At the r2SCAN+rVV10 level, Cs2Ga6Ge3Te14 (P-3m1) shows a magnetic moment of 0.00 μB per atom.
Experiment gives SrMoO4 (I41/a) a static permittivity of 9.49 (ceramic, microwave frequency). According to r2SCAN, scheelite-type SrMoO4 (I41/a) has an ε_s of 9.2.
According to HSE06, stillwellite-type NdSiBO5 (P31) (remark: 4f levels left out) has a computed smallest valence-to-conduction band separation at the same k-point of 7.27 eV and a computed E_g^SOC of 7.21 eV.
At the HSE06, with a core hole level, Sr3Al2O6 (R-3m) (element: O) shows a HSE06 range of O 1s core-level binding energies over all sites of 1.23 eV.
At the r2SCAN level, the Mn-Ni-Al compound MnNi4Al3 (Im-3m) shows a site magnetic moment (max.) of 3.63 μB, a spontaneous magnetization of 0.00 T, a magnitude of the spin polarization at the Fermi level of 0.00 % and an energy of the lowest non-ferromagnetic order relative to the ferromagnetic state of -17 meV per magnetic atom.
At the r2SCAN+U level, manganese iron gallium oxide (MnFeGaO4) (Imma) shows a mass per unit volume of 5.30 g/cm^3 and an energy above the lowest-energy combination of other phases of 8 meV atom⁻¹.
At the r2SCAN level, Zr3GaO (Cmcm) shows a magnetic moment of 0.00 μB per atom.
At the r2SCAN level, the (211) face of zinc-blende CaTe shows a surface energy of 0.51 J/m^2.
According to PBEsol, with independent particles, the La-Cu-Tl compound La2Cu2Tl (Cmmm) (gap: HSE06, wavelength: 248, period: 100, width: 30, height: 150) has a n_film(248 nm) of 1.36 and an Im(ñ) of the film at 248 nm of 2.19.
At the r2SCAN level, MoFe2 Laves phase (P63/mmc) shows a computed band gap of 0.00 eV.
When SrSnO3 (Pnma) is measured, the thermal conductivity is 4.5 W/(m K) (polycrystal, 295 K). According to HSE06, strontium tin oxide (SrSnO3) (R-3) has a lattice thermal conductivity κ_a at 300 K (Boltzmann transport, HSE06 hybrid functional) of 8.23 W m⁻¹ K⁻¹, a b-axis lattice thermal conductivity at 300 K (HSE06, phonon BTE) of 8.23 W m⁻¹ K⁻¹, a phonon thermal conductivity along c at 300 K from Boltzmann transport calculations with the HSE06 hybrid functional of 6.08 W m⁻¹ K⁻¹, a phonon mean-free-path at a normalised accumulated thermal conductivity of 0.5 at 300 K (Peierls–Boltzmann equation, HSE06) of 65.7 nm, a Tr(κ_L)/3 of the isotope-pure crystal at 300 K from the phonon Boltzmann equation with HSE06 of 7.56 W m⁻¹ K⁻¹ and a HSE06-BTE ratio of four-phonon to total scattering for heat-conducting modes at T = 300 K of 3.9 %.
According to r2SCAN, cesium copper oxide (CsCuO) (I4/mmm) has a magnetic moment of 0.00 μB per atom.
According to r2SCAN, the (112) surface of Mn5Ga2Si (I4/mmm) has a surface energy of 1.58 J/m^2.
According to r2SCAN, at 300 K with vibrations, the Co-Ni-Cu compound Co4Ni7Cu (P-3m1) has an equilibrium volume at 300 K (r2SCAN + phonons) of 10.77 A^3/atom.
According to r2SCAN, sodium protactinium oxide (NaPaO3) (Pm-3m) has a bulk modulus B_0 of 144 GPa.
At the r2SCAN level, the (332) face of Co-Sn compound CoSn2 (I4/mcm) shows a surface energy of 0.82 J/m^2.
When Y1.5In0.5O3 (alloy, Ia-3) is measured, the band gap is 4.7 eV (film, UV-vis transmission). According to HSE06, yttrium indium oxide (Y3InO6) (R-3) has a computed smallest valence-to-conduction band separation at the same k-point of 5.42 eV.
At the r2SCAN level, strontium cerium silicide (SrCeSi4) (I-4m2) shows a computed band gap of 0.00 eV.
At the r2SCAN level, the Co-Zn compound CoZn2 (I41/amd) shows a G-modulus of 52 GPa and an E of 136 GPa.
According to r2SCAN, platinum silicide (Pt3Si2) (Cmcm) has a G-modulus of 65 GPa and an E of 178 GPa.
At the r2SCAN level, the (10-12) surface of BaMnTeO6 (P-31c) shows a VBM depth below vacuum of 5.56 eV.
Measurements on Nb3Mo (alloy, Im-3m) find an electron–phonon coupling constant of 0.573 (by McMillan's formula, McMillan formula). At the linear response in PBEsol level, the Nb-Mo compound Nb3Mo (Fm-3m) shows an EPC constant λ of 0.69.
According to r2SCAN with the coupling to phonons, the Zr-Ti-In compound Zr9TiIn2 (P4/mmm) has a γ (r2SCAN, with SOC correction if any) of 42.85 mJ/(mol K²).
At the r2SCAN, from the optical spectrum level, V4Co2N (Fd-3m) shows a plasma frequency of the conduction electrons of 2.11 eV.